Computed values

r2SCAN gives scheelite-type LuVO₄ a phonon thermal conductivity κph in the direction where it is highest, from the Boltzmann equation with r2SCAN at 300 K of 6.74 W/m-K. r2SCAN predicts that NaCaI3 (space group R3c) (temperature: 300) has a phonon thermal conductivity κph in the direction where it is highest, from the Boltzmann equation with r2SCAN at 300 K of 0.85 W/m-K, an isotopically pure average lattice thermal conductivity at 300 K (r2SCAN, BTE) of 0.71 W/m-K, a r2SCAN BTE 4ph share of heat-carrying phonon scattering at T = 300 K of 17.0 %, a Λ at κ_cum/κL = 0.5 (r2SCAN phonon BTE, 300 K) of 18.6 nm, a κL along a at 300 K (BTE, r2SCAN) of 0.63 W/m-K and a lattice thermal conductivity along the b axis at 300 K (BTE, r2SCAN) of 0.63 W/m-K. r2SCAN predicts that Sr2YbNb4O8Te (space group P21/m) (temperature: 300) has a phonon thermal conductivity κph in the direction where it is highest, from the Boltzmann equation with r2SCAN at 300 K of 11.70 W/m-K, an isotopically pure average lattice thermal conductivity at 300 K (r2SCAN, BTE) of 8.37 W/m-K, a r2SCAN BTE 4ph share of heat-carrying phonon scattering at T = 300 K of 4.8 %, a Λ at κ_cum/κL = 0.5 (r2SCAN phonon BTE, 300 K) of 18.8 nm, a κL along a at 300 K (BTE, r2SCAN) of 11.70 W/m-K and a lattice thermal conductivity along the b axis at 300 K (BTE, r2SCAN) of 11.36 W/m-K. r2SCAN+D4 predicts that 3R-MoS2 (space group R3m) (temperature: 300) has a phonon thermal conductivity κph in the direction where it is highest, from the Boltzmann equation with r2SCAN at 300 K of 101.35 W/m-K, an isotopically pure average lattice thermal conductivity at 300 K (r2SCAN, BTE) of 80.73 W/m-K, a r2SCAN BTE 4ph share of heat-carrying phonon scattering at T = 300 K of 2.1 %, a Λ at κ_cum/κL = 0.5 (r2SCAN phonon BTE, 300 K) of 148.8 nm, a κL along a at 300 K (BTE, r2SCAN) of 101.35 W/m-K and a lattice thermal conductivity along the b axis at 300 K (BTE, r2SCAN) of 101.35 W/m-K. As measured, MoS2 (P63/mmc) has a thermal conductivity of 105 W/(m K) (in the basal plane, 295 K, beam-offset time-domain thermoreflectance). r2SCAN gives BiTa₃S₆ (space group P6̄2m, #189) (temperature: 300) (remark: without scattering by electrons; metallic, and in good metals electrons carry most of the heat; the lattice part leaves out scattering by electrons, so may be too high) a phonon thermal conductivity κph in the direction where it is highest, from the Boltzmann equation with r2SCAN at 300 K of 7.88 W/m-K, an isotopically pure average lattice thermal conductivity at 300 K (r2SCAN, BTE) of 5.99 W/m-K, a κL along a at 300 K (BTE, r2SCAN) of 7.88 W/m-K, a lattice thermal conductivity along the b axis at 300 K (BTE, r2SCAN) of 7.88 W/m-K and a κL along c at 300 K (r2SCAN-BTE) of 2.01 W/m-K. r2SCAN gives MgAs₂O₆ (space group P3̄1m, #162) (temperature: 300) a phonon thermal conductivity κph in the direction where it is highest, from the Boltzmann equation with r2SCAN at 300 K of 24.70 W/m-K, an isotopically pure average lattice thermal conductivity at 300 K (r2SCAN, BTE) of 19.75 W/m-K, a r2SCAN BTE 4ph share of heat-carrying phonon scattering at T = 300 K of 4.3 %, a Λ at κ_cum/κL = 0.5 (r2SCAN phonon BTE, 300 K) of 45.4 nm, a κL along a at 300 K (BTE, r2SCAN) of 24.70 W/m-K and a lattice thermal conductivity along the b axis at 300 K (BTE, r2SCAN) of 24.70 W/m-K. r2SCAN predicts that YRhB₂O₆ (space group C2/c, #15) has a phonon thermal conductivity κph in the direction where it is highest, from the Boltzmann equation with r2SCAN at 300 K of 14.82 W/m-K and a ratio of lattice thermal conductivity to coefficient of linear thermal expansion at 300 K (r2SCAN) of 2.09 MW/m. r2SCAN predicts that Na₆LaSb₃ (space group R3̄m, #166) (temperature: 300) has a phonon thermal conductivity κph in the direction where it is highest, from the Boltzmann equation with r2SCAN at 300 K of 0.85 W/m-K, an isotopically pure average lattice thermal conductivity at 300 K (r2SCAN, BTE) of 0.80 W/m-K, a r2SCAN BTE 4ph share of heat-carrying phonon scattering at T = 300 K of 20.0 %, a Λ at κ_cum/κL = 0.5 (r2SCAN phonon BTE, 300 K) of 5.6 nm, a κL along a at 300 K (BTE, r2SCAN) of 0.85 W/m-K and a lattice thermal conductivity along the b axis at 300 K (BTE, r2SCAN) of 0.85 W/m-K. r2SCAN+rVV10 gives Cs₃Rb₆Tl₃Re₁₂Te₂₉Se (space group R3, #146) (temperature: 300) a phonon thermal conductivity κph in the direction where it is highest, from the Boltzmann equation with r2SCAN at 300 K of 0.20 W/m-K, an isotopically pure average lattice thermal conductivity at 300 K (r2SCAN, BTE) of 0.19 W/m-K, a r2SCAN BTE 4ph share of heat-carrying phonon scattering at T = 300 K of 22.0 %, a Λ at κ_cum/κL = 0.5 (r2SCAN phonon BTE, 300 K) of 22.4 nm, a κL along a at 300 K (BTE, r2SCAN) of 0.19 W/m-K and a lattice thermal conductivity along the b axis at 300 K (BTE, r2SCAN) of 0.19 W/m-K. r2SCAN+rVV10 predicts that WMoS4 (space group P-6m2) (temperature: 300) has a phonon thermal conductivity κph in the direction where it is highest, from the Boltzmann equation with r2SCAN at 300 K of 144.58 W/m-K, an isotopically pure average lattice thermal conductivity at 300 K (r2SCAN, BTE) of 123.88 W/m-K, a r2SCAN BTE 4ph share of heat-carrying phonon scattering at T = 300 K of 3.2 %, a Λ at κ_cum/κL = 0.5 (r2SCAN phonon BTE, 300 K) of 276.8 nm, a κL along a at 300 K (BTE, r2SCAN) of 144.58 W/m-K and a lattice thermal conductivity along the b axis at 300 K (BTE, r2SCAN) of 144.58 W/m-K. r2SCAN gives BeV₄Se₈ (space group F4̄3m, #216) (temperature: 300) (remark: without scattering by spins) a phonon thermal conductivity κph in the direction where it is highest, from the Boltzmann equation with r2SCAN at 300 K of 9.89 W/m-K, an isotopically pure average lattice thermal conductivity at 300 K (r2SCAN, BTE) of 10.07 W/m-K, a κL along a at 300 K (BTE, r2SCAN) of 9.89 W/m-K, a lattice thermal conductivity along the b axis at 300 K (BTE, r2SCAN) of 9.89 W/m-K and a κL along c at 300 K (r2SCAN-BTE) of 9.89 W/m-K. r2SCAN+rVV10 predicts that Rb2CuNbTe4 (space group Fddd) (temperature: 300) has a phonon thermal conductivity κph in the direction where it is highest, from the Boltzmann equation with r2SCAN at 300 K of 0.87 W/m-K, an isotopically pure average lattice thermal conductivity at 300 K (r2SCAN, BTE) of 0.53 W/m-K, a r2SCAN BTE 4ph share of heat-carrying phonon scattering at T = 300 K of 14.6 %, a Λ at κ_cum/κL = 0.5 (r2SCAN phonon BTE, 300 K) of 11.9 nm, a κL along a at 300 K (BTE, r2SCAN) of 0.87 W/m-K and a lattice thermal conductivity along the b axis at 300 K (BTE, r2SCAN) of 0.45 W/m-K. r2SCAN predicts that PaTa₂B₃O₁₂ (space group C2/c, #15) (temperature: 300) has a phonon thermal conductivity κph in the direction where it is highest, from the Boltzmann equation with r2SCAN at 300 K of 16.92 W/m-K, an isotopically pure average lattice thermal conductivity at 300 K (r2SCAN, BTE) of 14.58 W/m-K, a r2SCAN BTE 4ph share of heat-carrying phonon scattering at T = 300 K of 2.9 %, a Λ at κ_cum/κL = 0.5 (r2SCAN phonon BTE, 300 K) of 105.8 nm, a κL along a at 300 K (BTE, r2SCAN) of 15.90 W/m-K and a lattice thermal conductivity along the b axis at 300 K (BTE, r2SCAN) of 12.31 W/m-K. r2SCAN predicts that Cd₂ZnO₃ (space group Imm2, #44) has a phonon thermal conductivity κph in the direction where it is highest, from the Boltzmann equation with r2SCAN at 300 K of 12.37 W/m-K and a relative increase in r²SCAN κ_lat at T = 300 K on removing phonon-isotope scattering of 2.9 %. r2SCAN gives Sc2Al4WO12 (space group R-3) (temperature: 300) a phonon thermal conductivity κph in the direction where it is highest, from the Boltzmann equation with r2SCAN at 300 K of 10.97 W/m-K, an isotopically pure average lattice thermal conductivity at 300 K (r2SCAN, BTE) of 10.70 W/m-K, a r2SCAN BTE 4ph share of heat-carrying phonon scattering at T = 300 K of 2.2 %, a Λ at κ_cum/κL = 0.5 (r2SCAN phonon BTE, 300 K) of 74.5 nm, a κL along a at 300 K (BTE, r2SCAN) of 10.52 W/m-K and a lattice thermal conductivity along the b axis at 300 K (BTE, r2SCAN) of 10.52 W/m-K. r2SCAN+rVV10 predicts that CdIn₂SnP₄ (space group I4̄2m, #121) (temperature: 300) has a phonon thermal conductivity κph in the direction where it is highest, from the Boltzmann equation with r2SCAN at 300 K of 26.59 W/m-K, an isotopically pure average lattice thermal conductivity at 300 K (r2SCAN, BTE) of 27.52 W/m-K, a 4ph share of heat-carrying phonon scattering at T = 300 K in vdW-corrected r2SCAN of 19 %, a Λ at κ_cum/κL = 0.5 (r2SCAN phonon BTE, 300 K) of 464.1 nm, a κL along a at 300 K (BTE, r2SCAN) of 26.59 W/m-K and a lattice thermal conductivity along the b axis at 300 K (BTE, r2SCAN) of 26.59 W/m-K. r2SCAN gives wurtzite AlN (space group P63mc) (temperature: 300) a phonon thermal conductivity κph in the direction where it is highest, from the Boltzmann equation with r2SCAN at 300 K of 349.29 W/m-K, an isotopically pure average lattice thermal conductivity at 300 K (r2SCAN, BTE) of 337.02 W/m-K, a r2SCAN BTE 4ph share of heat-carrying phonon scattering at T = 300 K of 2.0 %, a Λ at κ_cum/κL = 0.5 (r2SCAN phonon BTE, 300 K) of 273.3 nm, a κL along a at 300 K (BTE, r2SCAN) of 349.29 W/m-K and a lattice thermal conductivity along the b axis at 300 K (BTE, r2SCAN) of 349.29 W/m-K. In the lab, it shows a thermal conductivity of 285 W/(m K) (295 K). r2SCAN gives ZnB₃As₃Se (space group R3m, #160) (temperature: 300) a phonon thermal conductivity κph in the direction where it is highest, from the Boltzmann equation with r2SCAN at 300 K of 27.85 W/m-K, an isotopically pure average lattice thermal conductivity at 300 K (r2SCAN, BTE) of 23.08 W/m-K, a r2SCAN BTE 4ph share of heat-carrying phonon scattering at T = 300 K of 4.7 %, a Λ at κ_cum/κL = 0.5 (r2SCAN phonon BTE, 300 K) of 74.6 nm, a κL along a at 300 K (BTE, r2SCAN) of 18.35 W/m-K and a lattice thermal conductivity along the b axis at 300 K (BTE, r2SCAN) of 18.35 W/m-K. r2SCAN gives Ag₂V₂Te₃ (space group P6₃/mmc, #194) (temperature: 300) (remark: without scattering by spins) a phonon thermal conductivity κph in the direction where it is highest, from the Boltzmann equation with r2SCAN at 300 K of 0.78 W/m-K, an isotopically pure average lattice thermal conductivity at 300 K (r2SCAN, BTE) of 0.74 W/m-K, a κL along a at 300 K (BTE, r2SCAN) of 0.72 W/m-K, a lattice thermal conductivity along the b axis at 300 K (BTE, r2SCAN) of 0.72 W/m-K and a κL along c at 300 K (r2SCAN-BTE) of 0.78 W/m-K. r2SCAN+rVV10 gives Cs₂RbAg₂GaS₄ (space group P2₁/c, #14) (temperature: 300) a phonon thermal conductivity κph in the direction where it is highest, from the Boltzmann equation with r2SCAN at 300 K of 0.32 W/m-K, an isotopically pure average lattice thermal conductivity at 300 K (r2SCAN, BTE) of 0.29 W/m-K, a r2SCAN BTE 4ph share of heat-carrying phonon scattering at T = 300 K of 22.9 %, a Λ at κ_cum/κL = 0.5 (r2SCAN phonon BTE, 300 K) of 6.7 nm, a κL along a at 300 K (BTE, r2SCAN) of 0.31 W/m-K and a lattice thermal conductivity along the b axis at 300 K (BTE, r2SCAN) of 0.32 W/m-K. r2SCAN gives TmYO₂(O₂) (space group Cm, #8) (temperature: 300) a phonon thermal conductivity κph in the direction where it is highest, from the Boltzmann equation with r2SCAN at 300 K of 17.35 W/m-K, an isotopically pure average lattice thermal conductivity at 300 K (r2SCAN, BTE) of 15.51 W/m-K, a r2SCAN BTE 4ph share of heat-carrying phonon scattering at T = 300 K of 3.2 %, a Λ at κ_cum/κL = 0.5 (r2SCAN phonon BTE, 300 K) of 50.7 nm, a κL along a at 300 K (BTE, r2SCAN) of 17.28 W/m-K and a lattice thermal conductivity along the b axis at 300 K (BTE, r2SCAN) of 16.37 W/m-K. r2SCAN+rVV10 predicts that Zn₂AuInSn₂Te₈ (space group P4̄, #81) (temperature: 300) has a phonon thermal conductivity κph in the direction where it is highest, from the Boltzmann equation with r2SCAN at 300 K of 1.02 W/m-K, an isotopically pure average lattice thermal conductivity at 300 K (r2SCAN, BTE) of 0.95 W/m-K, a r2SCAN BTE 4ph share of heat-carrying phonon scattering at T = 300 K of 18.3 %, a Λ at κ_cum/κL = 0.5 (r2SCAN phonon BTE, 300 K) of 29.1 nm, a κL along a at 300 K (BTE, r2SCAN) of 1.02 W/m-K and a lattice thermal conductivity along the b axis at 300 K (BTE, r2SCAN) of 1.02 W/m-K. r2SCAN predicts that HgCd₃GeTe₆ (space group P2₁, #4) has a phonon thermal conductivity κph in the direction where it is highest, from the Boltzmann equation with r2SCAN at 300 K of 1.08 W/m-K. r2SCAN gives Na₃TaNb₂O₆ (space group P6̄m2, #187) (temperature: 300) a phonon thermal conductivity κph in the direction where it is highest, from the Boltzmann equation with r2SCAN at 300 K of 39.19 W/m-K, an isotopically pure average lattice thermal conductivity at 300 K (r2SCAN, BTE) of 27.61 W/m-K, a r2SCAN BTE 4ph share of heat-carrying phonon scattering at T = 300 K of 6.0 %, a Λ at κ_cum/κL = 0.5 (r2SCAN phonon BTE, 300 K) of 43.6 nm, a κL along a at 300 K (BTE, r2SCAN) of 39.19 W/m-K and a lattice thermal conductivity along the b axis at 300 K (BTE, r2SCAN) of 39.19 W/m-K. r2SCAN predicts that Be₃CoSe₄ (space group P4̄3m, #215) (temperature: 300) (remark: without scattering by spins) has a phonon thermal conductivity κph in the direction where it is highest, from the Boltzmann equation with r2SCAN at 300 K of 39.10 W/m-K, an isotopically pure average lattice thermal conductivity at 300 K (r2SCAN, BTE) of 46.46 W/m-K, a κL along a at 300 K (BTE, r2SCAN) of 39.10 W/m-K, a lattice thermal conductivity along the b axis at 300 K (BTE, r2SCAN) of 39.10 W/m-K and a κL along c at 300 K (r2SCAN-BTE) of 39.10 W/m-K. r2SCAN gives LuV(BO₃)₂ (space group R3̄, #148) (temperature: 300) (remark: without scattering by spins) a phonon thermal conductivity κph in the direction where it is highest, from the Boltzmann equation with r2SCAN at 300 K of 10.09 W/m-K, an isotopically pure average lattice thermal conductivity at 300 K (r2SCAN, BTE) of 9.74 W/m-K, a κL along a at 300 K (BTE, r2SCAN) of 10.09 W/m-K, a lattice thermal conductivity along the b axis at 300 K (BTE, r2SCAN) of 10.09 W/m-K and a κL along c at 300 K (r2SCAN-BTE) of 8.74 W/m-K. r2SCAN predicts that ScRh3O6 (space group R3) (temperature: 300, grain: 2) has a phonon thermal conductivity κph in the direction where it is highest, from the Boltzmann equation with r2SCAN at 300 K of 30.02 W/m-K, an isotopically pure average lattice thermal conductivity at 300 K (r2SCAN, BTE) of 28.59 W/m-K, a r2SCAN BTE 4ph share of heat-carrying phonon scattering at T = 300 K of 2.4 %, a Λ at κ_cum/κL = 0.5 (r2SCAN phonon BTE, 300 K) of 133.2 nm, a κL along a at 300 K (BTE, r2SCAN) of 27.87 W/m-K and a lattice thermal conductivity along the b axis at 300 K (BTE, r2SCAN) of 27.87 W/m-K. r2SCAN predicts that LaScSi2O4N2 (space group C2/c) (temperature: 300) has a phonon thermal conductivity κph in the direction where it is highest, from the Boltzmann equation with r2SCAN at 300 K of 10.05 W/m-K, an isotopically pure average lattice thermal conductivity at 300 K (r2SCAN, BTE) of 8.26 W/m-K, a r2SCAN BTE 4ph share of heat-carrying phonon scattering at T = 300 K of 2.5 %, a Λ at κ_cum/κL = 0.5 (r2SCAN phonon BTE, 300 K) of 57.5 nm, a κL along a at 300 K (BTE, r2SCAN) of 7.88 W/m-K and a lattice thermal conductivity along the b axis at 300 K (BTE, r2SCAN) of 6.79 W/m-K. r2SCAN+rVV10 gives luzonite-type In₀.₇₅Ga₀.₂₅As (space group P4̄3m, #215) a phonon thermal conductivity κph in the direction where it is highest, from the Boltzmann equation with r2SCAN at 300 K of 18.07 W/m-K. r2SCAN gives Pt3SnO8 (space group R-3m) (temperature: 300) a phonon thermal conductivity κph in the direction where it is highest, from the Boltzmann equation with r2SCAN at 300 K of 59.22 W/m-K, an isotopically pure average lattice thermal conductivity at 300 K (r2SCAN, BTE) of 58.84 W/m-K, a r2SCAN BTE 4ph share of heat-carrying phonon scattering at T = 300 K of 3.2 %, a Λ at κ_cum/κL = 0.5 (r2SCAN phonon BTE, 300 K) of 252.5 nm, a κL along a at 300 K (BTE, r2SCAN) of 59.22 W/m-K and a lattice thermal conductivity along the b axis at 300 K (BTE, r2SCAN) of 59.22 W/m-K. r2SCAN+rVV10 gives zircon-type ScPO4 (space group I41/amd) (temperature: 300) a phonon thermal conductivity κph in the direction where it is highest, from the Boltzmann equation with r2SCAN at 300 K of 23.95 W/m-K, an isotopically pure average lattice thermal conductivity at 300 K (r2SCAN, BTE) of 18.42 W/m-K, a r2SCAN BTE 4ph share of heat-carrying phonon scattering at T = 300 K of 6.2 %, a Λ at κ_cum/κL = 0.5 (r2SCAN phonon BTE, 300 K) of 31.8 nm, a κL along a at 300 K (BTE, r2SCAN) of 15.61 W/m-K and a lattice thermal conductivity along the b axis at 300 K (BTE, r2SCAN) of 15.61 W/m-K. r2SCAN+rVV10 predicts that Zn2AuGaTe4 (space group I-42m) (temperature: 300) has a phonon thermal conductivity κph in the direction where it is highest, from the Boltzmann equation with r2SCAN at 300 K of 1.71 W/m-K, an isotopically pure average lattice thermal conductivity at 300 K (r2SCAN, BTE) of 1.62 W/m-K, a r2SCAN BTE 4ph share of heat-carrying phonon scattering at T = 300 K of 27.4 %, a Λ at κ_cum/κL = 0.5 (r2SCAN phonon BTE, 300 K) of 21.4 nm, a κL along a at 300 K (BTE, r2SCAN) of 1.71 W/m-K and a lattice thermal conductivity along the b axis at 300 K (BTE, r2SCAN) of 1.71 W/m-K.